Computed values

Cs3AuPbGe3 in Pmm2 by r2SCAN+rVV10, with faces that PET-OMat relaxed and DFT didn't -> formation energy of a 5 nm particle, from slabs that a learned potential alone relaxed -0.280 eV per atom
PtSnI6 in R3 by PBE -> volume 43 Å³/atom
beta-CrO2H in Pmn21, No. 31 by PBEsol -> volume 8 Å³/atom [observed: volume = 7.82 Å³/atom (diffraction)]
MnCN2 in Pnma by HSE06 -> theoretical least direct gap 4.00 eV
NiCa4O5 in P21/m, No. 11 by r2SCAN+U -> formation energy -2.8 eV/atom
Nb6Si2B in P-62m, No. 189 by r2SCAN -> density 7.39 g/cm³, energy above competing phases 125 meV/atom, cohesive energy 6.54 eV/atom, states at Fermi level 0.94 per eV per atom
UGe2 in P21/m, No. 11 by r2SCAN -> formation energy -0.4 eV/atom [observed: UGe2 (Cmmm): formation enthalpy = -20.9 kcal/mol (298 K)]
PdRe2 in P-3m1, No. 164, ISPIN = 1 by r2SCAN -> volume 15 Å³/atom
Re2CoN in P-6m2 by r2SCAN -> density 16.21 g/cm³, energy above competing phases 243 meV/atom, cohesive energy 5.98 eV/atom, states at Fermi level 0.59 per eV per atom
RbSc2F7 in P4/mmm by r2SCAN -> density 2.96 g/cm³, energy above competing phases 45 meV/atom, cohesive energy 5.51 eV/atom
MnCaO3 in R-3c, No. 167 by r2SCAN -> largest atomic moment 2.40 μB, magnetisation 0.00 T, lead of parallel spins over the best other order -54 meV per magnetic atom [observed: MnCaO3 (perovskite, Pnma): ordered moment = 2.7 μB (for Mn, 97% of Mn as Mn4+)]
ZnBaGe in P63/mmc, No. 194 by r2SCAN -> shear modulus 33 GPa, Young's modulus 80 GPa
Fe5Hf in F-43m, No. 216 by PBE -> formation energy -0.2 eV/atom
FeY2Br2 in R-3m, No. 166, ISPIN = 1 by r2SCAN+rVV10 -> density 5.12 g/cm³, cohesive energy 4.12 eV/atom, states at Fermi level 1.24 per eV per atom
Na2Ta2W7H11 in I-4m2 by r2SCAN -> volume 10 Å³/atom
VCoAc2O6 in C2/m, No. 12 by r2SCAN -> formation energy -3.0 eV/atom